{"formula": "CoBe8Ga", "sg": "R-3m", "xc": "r2SCAN", "shear modulus [GPa]": 106, "Young modulus [GPa]": 254}
{"formula": "monoclinic K₂NaTlZn₆O₈", "sg": "P2₁, No. 4", "xc": "r2SCAN", "formation enthalpy [eV per atom]": -1.47}
{"formula": "orthorhombic PdIr₃O₈", "sg": "Cmmm, No. 65", "xc": "r2SCAN", "shear modulus [GPa]": 86, "Young modulus [GPa]": 233}
{"formula": "monoclinic BP₃O₆N₂", "sg": "C2, No. 5", "xc": "r2SCAN", "formation enthalpy [eV per atom]": -1.87}
{"formula": "orthorhombic Hf₂(CN₂)F₆", "sg": "Cmmm, No. 65", "xc": "r²SCANh", "static dielectric constant ε0": 7.0}
{"formula": "orthorhombic CsBeB₃O₆", "sg": "Pna2₁, No. 33", "xc": "r2SCAN", "clamped-ion dielectric permittivity ε(∞)": 2.52, "lowest optical phonon frequency at Γ [1/cm]": 50, "highest zone-centre phonon wavenumber with the longitudinal-optical (LO) correction [1/cm]": 1564, "mean infrared-active phonon frequency [1/cm]": 125}
{"formula": "hexagonal PdPb", "sg": "P6₃/mmc, No. 194", "xc": "r2SCAN", "mass per unit volume [g/cm3]": 11.83, "E_hull (compound itself excluded from the hull) [meV per atom]": -14, "cohesive energy Ec [eV per atom]": 3.75, "DOS(EF) [per eV per atom]": 0.51}
{"formula": "BaLaSbSe", "sg": "P4/mmm", "xc": "HSE06", "formation enthalpy [eV per atom]": -1.81}
{"formula": "rhombohedral Pb₁₀Hf₃Sn₇O₃₀", "sg": "R3, No. 146", "xc": "r²SCAN+rVV10", "mass per unit volume [g/cm3]": 9.55, "E_hull (compound itself excluded from the hull) [meV per atom]": 26}
{"formula": "orthorhombic NaAl(CN₂)₂", "sg": "Pnnm, No. 58", "xc": "B3LYP", "formation enthalpy [eV per atom]": -0.54}
{"formula": "orthorhombic BaNbO₂N", "sg": "Pmc2₁, No. 26", "xc": "r²SCANh", "formation enthalpy [eV per atom]": -2.56}
{"formula": "calcite-type GaBO₃", "sg": "R3̄c, No. 167", "xc": "HSE06", "volume [Å^3/atom]": 8.6, "measured": "volume = 8.53 Å³/atom (100 K, diffraction)"}
{"formula": "NiAs-type MgTe", "sg": "P63/mmc", "case": "(20-23) surface", "xc": "PBEsol", "specific surface energy [J/m²]": 0.47}
{"formula": "monoclinic Hf₄Zr₆Ir₉AuGe₂Sb₈", "sg": "Cm, No. 8", "case": "(153̄) facet", "xc": "r²SCAN+rVV10", "remark": "may be polar", "specific surface energy [J/m²]": 2.04}
{"formula": "tetragonal PbTeO₃", "case": "temperature: 300", "xc": "r2SCAN", "c-axis phonon thermal conductivity κph at room temperature (Boltzmann transport equation, r²SCAN meta-GGA) [W/mK]": 0.78}
{"formula": "rhombohedral Cu(CO)(BF₄)", "sg": "R3m, No. 160", "case": "(112̄0) facet", "xc": "r²SCAN+U+rVV10", "specific surface energy [J/m²]": 0.19}
{"formula": "orthorhombic MgAl₂GeAs₄", "sg": "Pmn2₁, No. 31", "xc": "r2SCAN", "formation enthalpy [eV per atom]": -0.48}
{"formula": "cubic Mg₃VS₄", "sg": "Pm3̄m, No. 221", "case": "temperature: 300", "xc": "Boltzmann equation in r²SCAN+rVV10", "remark": "without scattering by spins", "average κ_lat (r2SCAN+vdW, 300 K) [W/mK]": 22.9, "smallest eigenvalue of the κL tensor at room temperature (r2SCAN-BTE) [W/mK]": 22.92, "lattice thermal conductivity anisotropy ratio κ_max/κ_min at room temperature (BTE, r2SCAN)": 1.00}
{"formula": "trigonal Ho₂AgIn₃", "sg": "P3m1, No. 156", "xc": "r2SCAN", "remark": "4f moments left out", "net magnetic moment μ [μ_B/atom]": 0.00}
{"formula": "trigonal Mg₂Ga₂SeS₄", "sg": "P3̄m1, No. 164", "xc": "evGW0 from r²SCAN", "evGW0 direct band gap [eV]": 2.21}
{"formula": "Ba2AuSn16", "sg": "R-3m", "xc": "r2SCAN", "volume [Å^3/atom]": 36.7}
{"formula": "rhombohedral Li₄ZnP₂", "sg": "R3m, No. 160", "xc": "r²SCAN+rVV10", "shear modulus [GPa]": 46, "Young modulus [GPa]": 107}
{"formula": "Na7BiMg2HgTeO12", "sg": "P2", "xc": "r2SCAN", "net magnetic moment μ [μ_B/atom]": 0.00}
{"formula": "monoclinic Ca₂Zr₃O₈", "sg": "C2/m, No. 12", "xc": "r2SCAN", "mass per unit volume [g/cm3]": 4.30, "E_hull (compound itself excluded from the hull) [meV per atom]": 59, "cohesive energy Ec [eV per atom]": 6.95}